DFT results

Calculations on Mn<sub>3</sub>C (Pnma, #62) with WC yield an electronic DOS in a window of about ±0.4 eV centered on the Fermi energy of 1.134 states/eV per atom.
Calculations on In2Si5 (R-3m) with r2SCAN yield a volume per atom of 19.5 A^3/atom.
Calculations on CoAl5 (P-3m1) with PET-OMat-S (machine-learned potential) yield a bulk modulus B of 93 GPa.
Calculations on V<sub>5</sub>Mn<sub>4</sub>Cu (P4/mmm, #123) (under 3 GPa pressure) with optB86b-vdW yield a computed band gap of 0.00 eV.
Calculations on UOsGa<sub>5</sub> (P4/mmm, #123) with LDA yield an electronic DOS in a window of about ±0.4 eV centered on the Fermi energy of 0.853 states/eV per atom and a largest on-site spin moment of 1.358 Bohr magnetons.
Calculations on BaAg2O2 (I41/amd) with PBEsol yield a ΔH<sub>f</sub> of -1.15 eV/atom.
Calculations on Cd<sub>3</sub>SnS<sub>3</sub>Se (P4/mmm, #123) with r2SCAN yield a reflectance (589 nm) of 40.10 %, a refractive index n (λ = 589 nm) of 3.535, a k (589 nm) of 1.744, a refractive index n (λ = 193 nm) of 1.403 and a k (193 nm) of 1.734.
With LC-ωPBE, we obtain for Mg<sub>2</sub>GeSe<sub>4</sub> (Fd-3m, #227) ((001)-plane biaxial strain: +0.75%) a computed direct band gap of 5.052 eV, an E<sub>strain</sub> of 0.842 meV atom⁻¹ and a mean in-plane stress σ<sub>∥</sub> (positive = tensile) of 0.841 GPa. Experimentally, unstrained Mg2GeSe4 (orthorhombic, Pnma) has a band gap of 2.02 eV (single crystal).
With HSEsol, we obtain for TaO<sub>2</sub> (I4<sub>1</sub>/a, #88) (shear strain of +4.5% between the [110] and [001] directions) (remark: doubtful: the k-points may have missed a band edge, or a crossing of bands) a computed band gap of 1.27 eV. When TaO2 (P42/mnm) is measured, the band gap is 0.3 eV (film, spectroscopic ellipsometry).
Calculations on ordered Ba<sub>0.5</sub>Sr<sub>0.5</sub>In<sub>2</sub>O<sub>4</sub> (Pm, #6) with PBEsol yield a m<sub>e</sub>* of 0.31 m0.
Calculations on C6H5IN2 (P-1) with PET-MAD-S 1.6+D3(BJ) (machine-learned potential) yield a ΔH<sub>f</sub> of -0.02 eV/atom.
With MS0, we obtain for Pb<sub>4</sub>PBiS (I4mm, #107) (under 1 GPa pressure) (remark: doubtful) an electronic DOS in a window of about ±0.2 eV centered on the Fermi energy of 0.131 states/eV per atom.